a learned potential, on a structure that the potential relaxed and DFT didn't gives trigonal Tl₄PbBi₃ (P3m1, trigonal) a MLIP-relaxed volume (no DFT relaxation) of 30.07 Å3/atom, a MLFF formation energy E_form of the MLFF-optimised structure without DFT re-optimisation of -0.031 eV/atom and a MLP-predicted formation energy with respect to competing phases for a structure relaxed by the MLP only, without DFT of 7 meV per atom.
a learned potential, on a structure that the potential relaxed and DFT didn't gives orthorhombic V₄C₃ (Cmmm, orthorhombic) a MLIP-relaxed volume (no DFT relaxation) of 9.85 Å3/atom, a MLFF formation energy E_form of the MLFF-optimised structure without DFT re-optimisation of -0.515 eV/atom and a MLP-predicted formation energy with respect to competing phases for a structure relaxed by the MLP only, without DFT of 46 meV per atom.
a learned potential, on a structure that the potential relaxed and DFT didn't predicts that SeO2 (P63) has a MLIP-relaxed volume (no DFT relaxation) of 18.63 Å3/atom, a MLFF formation energy E_form of the MLFF-optimised structure without DFT re-optimisation of -0.700 eV/atom and a MLP-predicted formation energy with respect to competing phases for a structure relaxed by the MLP only, without DFT of 96 meV per atom. Measurements on SeO2 (P42/mbc) find a volume of 14.65 Å³/atom (173 K, diffraction) and a formation enthalpy of -230 kJ/mol (298 K).
a learned potential, on a structure that the potential relaxed and DFT didn't predicts that trigonal Pt₂Al₂RhO₆H (P3m1, trigonal) has a MLIP-relaxed volume (no DFT relaxation) of 9.79 Å3/atom, a MLFF formation energy E_form of the MLFF-optimised structure without DFT re-optimisation of -1.818 eV/atom and a MLP-predicted formation energy with respect to competing phases for a structure relaxed by the MLP only, without DFT of 56 meV per atom.
a learned potential, on a structure that the potential relaxed and DFT didn't predicts that monoclinic Fe₂Sb₄C₂O₅F₂₄ (C2, monoclinic) has a MLIP-relaxed volume (no DFT relaxation) of 18.00 Å3/atom, a MLFF formation energy E_form of the MLFF-optimised structure without DFT re-optimisation of -2.190 eV/atom and a MLP-predicted formation energy with respect to competing phases for a structure relaxed by the MLP only, without DFT of 31 meV per atom.
a learned potential, on a structure that the potential relaxed and DFT didn't predicts that W5Si10Bi8 (P4/mmm) has a MLIP-relaxed volume (no DFT relaxation) of 20.38 Å3/atom, a MLFF formation energy E_form of the MLFF-optimised structure without DFT re-optimisation of -0.080 eV/atom and a MLP-predicted formation energy with respect to competing phases for a structure relaxed by the MLP only, without DFT of 113 meV per atom.
a learned potential, on a structure that the potential relaxed and DFT didn't gives Au2Zn3 (Pm-3m) a MLIP-relaxed volume (no DFT relaxation) of 15.79 Å3/atom, a MLFF formation energy E_form of the MLFF-optimised structure without DFT re-optimisation of -0.189 eV/atom and a MLP-predicted formation energy with respect to competing phases for a structure relaxed by the MLP only, without DFT of 56 meV per atom.
a learned potential, on a structure that the potential relaxed and DFT didn't predicts that tetragonal Sc₂Co₃Ga₉ (P4/mmm, tetragonal) has a MLIP-relaxed volume (no DFT relaxation) of 14.73 Å3/atom, a MLFF formation energy E_form of the MLFF-optimised structure without DFT re-optimisation of -0.433 eV/atom and a MLP-predicted formation energy with respect to competing phases for a structure relaxed by the MLP only, without DFT of 65 meV per atom.
a learned potential, on a structure that the potential relaxed and DFT didn't gives triclinic Ba₆Ga₂N₆H₂ClF (P1̄, triclinic) a MLIP-relaxed volume (no DFT relaxation) of 18.98 Å3/atom, a MLFF formation energy E_form of the MLFF-optimised structure without DFT re-optimisation of -1.096 eV/atom and a MLP-predicted formation energy with respect to competing phases for a structure relaxed by the MLP only, without DFT of 92 meV per atom.
a learned potential, on a structure that the potential relaxed and DFT didn't gives orthorhombic La₂YInTe₆ (Cmc2₁, orthorhombic) a MLIP-relaxed volume (no DFT relaxation) of 34.64 Å3/atom, a MLFF formation energy E_form of the MLFF-optimised structure without DFT re-optimisation of -1.399 eV/atom and a MLP-predicted formation energy with respect to competing phases for a structure relaxed by the MLP only, without DFT of 49 meV per atom.
a learned potential, on a structure that the potential relaxed and DFT didn't predicts that Hf7Te2S (R-3m) has a MLIP-relaxed volume (no DFT relaxation) of 21.95 Å3/atom, a MLFF formation energy E_form of the MLFF-optimised structure without DFT re-optimisation of -0.643 eV/atom and a MLP-predicted formation energy with respect to competing phases for a structure relaxed by the MLP only, without DFT of 92 meV per atom.
a learned potential, on a structure that the potential relaxed and DFT didn't gives trigonal Ir₂GaSn₂ (P3̄m1, trigonal) a MLIP-relaxed volume (no DFT relaxation) of 17.97 Å3/atom, a MLFF formation energy E_form of the MLFF-optimised structure without DFT re-optimisation of -0.304 eV/atom and a MLP-predicted formation energy with respect to competing phases for a structure relaxed by the MLP only, without DFT of 85 meV per atom.